First-principles data

DFT-PBE predicts that Y2In2Sc4AlGa3N12 (space group C2) (remark: doubtful) has an average electron effective mass of 0.58 mₑ.
rev-vdW-DF2 predicts that WSSe (space group Imm2) has a calculated minimum vertical band gap of 1.402 eV. Measurements on WSSe (alloy, P63/mmc) find an optical gap of 1.77 eV (1 layer, micro-photoluminescence peak).
DFT-PBE gives Ga5P3NAs (space group Cm) (remark: doubtful: the gap is so narrow that the bands may be inverted) an orientationally averaged effective hole mass (harmonic average) of 0.105 mₑ.
rev-vdW-DF2 gives a 2D sheet of Hf3S2Se2Te2 (space group C2/m) (2L) (remark: doubtful) a density of states N(E) averaged over approximately E_F ± 0.2 eV of 0.149 states/eV per atom.
DFT-PBE gives a film, in (010) orientation, of calcium difluoride (thickness of about 7 Å, with substitution of the outermost F by Cl) an E_vac − E_VBM of 8.0 eV.
SCAN predicts that the (010) surface plane of B3SbAs2 (space group Imm2) (15.7 Å thick film) has a calculated minimum vertical band gap of 1.338 eV.
DFT-PBEsol gives the (11-20) surface plane of Cd2SeTe (space group P3m1) (6.7 Å thick film) an E_vac − E_VBM of 5.6 eV.
HSE06@PBE gives the (11-20) surface plane of RbLaO2 (space group R-3m) (5.6 Å thick film) a calculated minimum vertical band gap of 2.686 eV.
DFT-PBE gives the (100) surface plane of WMoSi4 (space group C2/m) (3.9 Å thick film) (remark: doubtful: it includes the strain energy of another functional's geometry) a specific surface energy of 2.3 J m-2.
HSE03 gives the (110) surface plane of gallium(III) arsenide (6.0 Å thick film) a calculated minimum vertical band gap of 1.336 eV. In experiments on bulk GaAs (zincblende, F-43m), the band gap is 1.42 eV (297 K, earlier measurement quoted from literature).
r2SCAN0 predicts that a bismuth-on-silicon substitution (Bi_{Si}) in beta-trisilicon tetranitride (1 of 12 replaced) has a calculated max. energy gap near E_F of 2.280 eV and a calculated E_LUMO − E_HOMO of 0.000 eV. When undoped Si3N4 (amorphous) is measured, the band gap is 5.0 eV (stoichiometric).
DFT (r2SCAN) gives an arsenic-on-sulfur substitution (As_{S}) (site 1 of 3) in Sn2PtS6 (space group P-3m1) (1 of 24 replaced) (remark: doubtful: the moment doesn't fit the electron count, so bands are partly filled on this k-mesh) a total spin moment per cell of 0.778 μ_B and a maximum site-projected spin moment of 0.142 μ_B.
DFT-PBEsol gives the (010) surface plane of AgBiO2 (space group C2/m) (3.5 Å thick film) a mean nearest-neighbour (NN) spacing of 2.027 Å, a film thickness t from the outermost nuclear positions of 1.502 Å and a smallest interatomic separation of 1.999 Å.
DFT-PBE gives a neutral Al-on-Ga antisite (next to 4 As) in Ga2Al2As3Sb (space group R3m) (32-atom cell, from the pure elements) (remark: doubtful) a defect formation enthalpy ΔH_f of -0.3 eV.
DFT-PBEsol gives the (11-20) surface plane of caesium hexafluorobismuthate (space group R-3) (12.0 Å thick film) a conduction band minimum below the vacuum level of 6.3 eV.
DFT (LDA) predicts that 4H-Ge (space group P63/mmc) has an atomic volume of 22 A^3/atom. Experimentally, Ge (Fd-3m) has a volume of 22.64 Å³/atom (298 K, diffraction).
PET-OMAD-S (machine-learned potential) gives β-niobium subnitride an atomic volume of 13 A^3/atom.
PW91+U gives the (11-20) surface plane of 2H-zinc(II) sulfide (7.7 Å thick film) an E_vac − E_VBM of 6.5 eV. Experimentally, ZnS (phase not stated) has an ionisation energy of 7.5 eV.
DFT-PBE gives the (11-20) surface plane of HfMoC (space group P3m1) (6.3 Å thick film) a density of states N(E) averaged over approximately E_F ± 0.2 eV of 0.715 states/eV per atom.
DFT-PBEsol gives Co2Ni2Cu (space group Immm) a calculated electronic band gap of 0.0 eV.
SevenNet-0 (machine-learned potential) gives the (11-20) surface plane of Ta2CSe (space group P-6m2) (6.4 Å thick film) a specific surface energy of 1.3 J m-2.
DFT-PBEsol predicts that a cadmium-on-gallium substitution (Cd_{Ga}) (site 1 of 3) in Ga3Sn (space group Cm) (1 of 24 replaced) has a lattice parameter a of 7.652 Å, a lattice constant b of 5.081 Å, a c-axis lattice parameter of 4.507 Å, an avg. dopant–NN distance (7 neighbors) of 2.876 Å and a relative change in mean atomic volume of 0.826 %.
PET-OMat-S (machine-learned potential) predicts that the (101) surface plane of KNi2S2 (space group I4/mmm) (3.7 Å thick film) has a specific surface energy of 0.2 J m-2.
r2SCAN+D4 predicts that InGaS2 (space group P63mc) has an orientationally averaged effective hole mass (harmonic average) of 0.417 mₑ.